Simulation summary

At the r²SCAN level, wurtzite zinc oxide shows an average volume per atom of 11.9 Å³ per atom. Experiment gives it a volume of 11.90 Å³/atom (293 K, diffraction).
According to PBE, the silicon dimer terminated by H$_{2}$N– (left) and –F (right) at a strain of +2% has a sum of the strain and steric energies of 0.13 eV per dimer and an E$_{ion}$ of 4.57 eV.
According to r²SCAN, intermetallic CoIr$_{3}$ in Pm$\bar{3}$m has a formation energy from the elements of 0.04 eV atom⁻¹.
According to r²SCAN+rVV10, averaged at 300 K, lead metagermanate (PbGeO$_{3}$) in R$\bar{3}$ has a direction-averaged hole mass of 0.99 m_e.
At the VASP (PBE+U) level, Hg in Al13Ga19In4N36 shows a hole capture barrier of 0.297 eV and an energy of the luminescence band of 2.19 eV.
At the ΔSCF r²SCAN with Berry-phase dipoles level, the NV⁻ center in diamond with one Ge atom at a side site under (+2, +2, +2)% strain shows a projection of the Stark dipole onto the z axis of 1.51 D.
According to r²SCAN+rVV10, the (103) facet of YFeRhSi$_{2}$ (yttrium iron rhodium silicide) in I$\bar{4}$m2 (non-spin-polarized) has a specific surface energy of 2.13 J/m^2.
According to PBEsol, Y$_{2}$Al$_{5}$C$_{5}$ (yttrium aluminum carbide) in P$\bar{6}$m2 has a magnetic moment of 0.00 μB per atom.
According to HSE06 defect energies in mass-action equilibrium, Cu$_{2}$O doped to 10^15 cm⁻³ with calcium, grown at 840 °C in 10^0 bar of hydrogen with the anion chemical potential a fraction 1 of the way from the anion-poor to the anion-rich limit, and subsequently annealed at 700 °C (remark: hydrogen from H2 or its compound with the anion, whichever gives it the lower chemical potential) has a base-10 logarithm of the compensating charge per cubic centimeter of 13.89.
At the r²SCAN level, intermetallic Ni$_{5}$Ga$_{3}$Al$_{2}$ in R$\bar{3}$m shows a magnetic moment of 0.00 μB per atom.
According to our DFT code (PBE), the Zr-capped stack of 13 AlN planes on GaN (strain +0%, channel plane no. 2 containing In) (remark: planes in order from the GaN) has a 2DEG sheet density of 43.4 10¹²/cm², an average Φ$_{B}$ of 1.32 eV, a minimum buckling height of the nitride planes of 0.57 Å, a depth of the electron gas of 3.65 Å and a sub-band splitting of 0.884 eV.
According to VASP (PBEsol, Makov-Payne), isolated zirconium in 2-nm-thick HfO$_{2}$ atop 1.4-nm-thick SiO$_{2}$ has a BE of 0.000 eV, a base-10 logarithm of the threshold voltage drift in millivolts of -0.703, a common logarithm of the gate leakage in amperes per square centimeter of -3.33 and a common logarithm of the RTN level in µV of 1.90.